Calculated properties

* stannite Cu2CdGeSe4 (space group I-42m): GW (G0W0@HSE06) calculated minimum direct energy gap 1.12 eV, calculated band gap in the presence of spin-orbit coupling 1.07 eV, calculated min. direct gap (incl. SOC) 1.07 eV; vs experiment: band gap = 1.29 eV (300 K), band gap = 1.29 eV (α, stannite type)
* uranyl metaborate (UB2O6) (space group C2/c): GW (G0W0@r²SCAN) calculated minimum direct energy gap 5.47 eV, calculated band gap in the presence of spin-orbit coupling 5.11 eV, calculated min. direct gap (incl. SOC) 5.11 eV
* CuMg2GaS4 (space group I-42m): GW (G0W0@r²SCAN) calculated minimum direct energy gap 3.21 eV, calculated band gap in the presence of spin-orbit coupling 3.20 eV, calculated min. direct gap (incl. SOC) 3.20 eV
* Tl2PbNpCl8 (space group P2/m): r²SCAN+rVV10 calculated minimum direct energy gap 1.32 eV
* K4Al3Si3O12 (space group P-43n): HSE06 calculated minimum direct energy gap 0.91 eV
* Cu(O2)F2 (space group C2/m): r²SCAN+rVV10 calculated minimum direct energy gap 1.32 eV
* BaPtIO6 (space group P312): r²SCAN calculated minimum direct energy gap 0.59 eV, calculated band gap in the presence of spin-orbit coupling 0.34 eV
* AgCuF3 (space group P4/mbm): HSE06 calculated minimum direct energy gap 3.10 eV
* Tl2CrCl3F (space group Cmmm): HSE06 calculated minimum direct energy gap 2.38 eV, calculated band gap in the presence of spin-orbit coupling 1.97 eV
* ordered CuInSe1.5S0.5 (space group C2): GW (G0W0@HSE06) calculated minimum direct energy gap 1.14 eV, calculated band gap in the presence of spin-orbit coupling 1.13 eV, calculated min. direct gap (incl. SOC) 1.13 eV; vs experiment: CuInSe1.5S0.5 (alloy, I-42d): band gap = 1.1 eV (film, 295 K, optical transmission)
* Rb3Ce3TiS8 (space group R-3m): HSE06 calculated minimum direct energy gap 2.06 eV
* RbCuZrSe3 (space group Cmcm), based on the r²SCAN-rVV10 crystal structure: G0W0@HSE06 calculated minimum direct energy gap 1.33 eV; vs experiment: band gap = 0.95 eV (diffuse reflectance)
* Hg3VO2F6 (space group C2/m): r²SCAN+U+rVV10 calculated minimum direct energy gap 0.95 eV, calculated band gap in the presence of spin-orbit coupling 0.85 eV
* La6IO12 (space group R-3): HSE06 calculated minimum direct energy gap 1.31 eV, calculated band gap in the presence of spin-orbit coupling 1.28 eV
* ordered CuAlTe1.5Se0.5 (space group C2): GW (G0W0@r²SCAN) calculated minimum direct energy gap 2.21 eV, calculated band gap in the presence of spin-orbit coupling 2.11 eV, calculated min. direct gap (incl. SOC) 2.11 eV
* zinc monoxide (ZnO) (space group R3m): GW (G0W0@r²SCAN) calculated minimum direct energy gap 3.02 eV, calculated band gap in the presence of spin-orbit coupling 2.99 eV, calculated min. direct gap (incl. SOC) 2.99 eV; vs experiment: ZnO (P63mc): band gap = 3.37 eV (powder, 10 K, photoluminescence); ZnO (wurtzite, P63mc): band gap = 3.37 eV (bulk)
* Cs4CaF5 (space group I4/m): r²SCAN calculated minimum direct energy gap 0.73 eV
* NaMn5S8 (space group P1): HSE06 calculated minimum direct energy gap 1.00 eV
* Ba6Sn2P (space group P21/c): HSE06 calculated minimum direct energy gap 0.82 eV, calculated band gap in the presence of spin-orbit coupling 0.73 eV
* AgMo(SO4)2 (space group C2/m): HSE06 calculated minimum direct energy gap 3.93 eV
* LaScO3 (space group R-3c): GW (G0W0@r²SCAN) calculated minimum direct energy gap 6.31 eV, calculated band gap in the presence of spin-orbit coupling 6.31 eV, calculated min. direct gap (incl. SOC) 6.31 eV; vs experiment: LaScO3 (Pnma): band gap = 6.0 eV (onset of optical conductivity)
* argyrodite-type Ag7AsS6, structure relaxed at the r²SCAN level: G0W0@HSE06 calculated minimum direct energy gap 1.92 eV
* zinc-blende GaSb (space group F-43m), on the r2SCAN+rVV10 structure: an optimally tuned hybrid with spin-orbit coupling calculated minimum direct energy gap 0.54 eV; vs experiment: band gap = 0.7 eV (cubic, 300 K)
* La2Si2O7 (space group P1): GW (G0W0@r²SCAN) calculated minimum direct energy gap 7.13 eV, calculated band gap in the presence of spin-orbit coupling 7.12 eV, calculated min. direct gap (incl. SOC) 7.12 eV
* AgGeSbO5 (space group C2/c): GW (G0W0@r²SCAN) calculated minimum direct energy gap 3.18 eV, calculated band gap in the presence of spin-orbit coupling 3.05 eV, calculated min. direct gap (incl. SOC) 3.12 eV
* CuIn2AsS2 (space group I-4m2): GW (G0W0@HSE06) calculated minimum direct energy gap 0.77 eV
* Bi2Cu2O2TeS (space group P4mm): GW (G0W0@HSE06) calculated minimum direct energy gap 1.04 eV, calculated band gap in the presence of spin-orbit coupling 0.53 eV, calculated min. direct gap (incl. SOC) 0.65 eV
* CuAl3As2Se2 (space group P-4m2): GW (G0W0@r²SCAN) calculated minimum direct energy gap 2.28 eV, calculated band gap in the presence of spin-orbit coupling 2.25 eV, calculated min. direct gap (incl. SOC) 2.25 eV
* iridarsenite (iridium diarsenide) (space group P21/c), structure relaxed at the r²SCAN level: G0W0@r²SCAN calculated minimum direct energy gap 1.40 eV
* barium copper sulfide fluoride (BaCuSF) (space group P4/nmm), structure relaxed at the r²SCAN level: G0W0@r²SCAN, plus r²SCAN's shift by spin-orbit coupling calculated minimum direct energy gap 3.13 eV; vs experiment: band gap = 3.2 eV (P4/nmm, 298 K, bulk, undoped)
* Ag2CuAsO4 (space group P1): GW (G0W0@r²SCAN) calculated minimum direct energy gap 1.49 eV, renormalisation factor Z at the valence-band maximum 0.60, Z(CBM) 0.64, calculated band gap in the presence of spin-orbit coupling 0.85 eV, calculated min. direct gap (incl. SOC) 1.47 eV
* Ba7Bi(BO3)6 (space group R-3): HSE06 calculated minimum direct energy gap 1.15 eV